DFT results

1. WGe2 (tungsten digermanide) (I4/mmm), (110) facet, 14.0 Å slab: PBEsol specific surface energy 1.96 J m-2
2. MoSe4Te4W3 (Pmm2), bismuth-on-tellurium substitution (Bi_{Te}) (next to 1 Mo and 2 W), 25% Bi-doped: PBEsol (remark: doubtful) total spin magnetic moment of the cell 0.000 Bohr magnetons, largest local spin magnetic moment μ_spin 0.001 Bohr magnetons
3. Al3As3GaInP2 (Cm): PBE+D3(BJ) (remark: doubtful: it includes the strain energy of another functional's geometry) ΔHf -0.39 eV/atom
4. Ga3K2 (I4/mmm): r²SCAN cell length a 6.100 angstrom, lattice parameter c 14.68 angstrom [experiment: a = 6.138, c = 14.815 Å (X-ray diffraction)]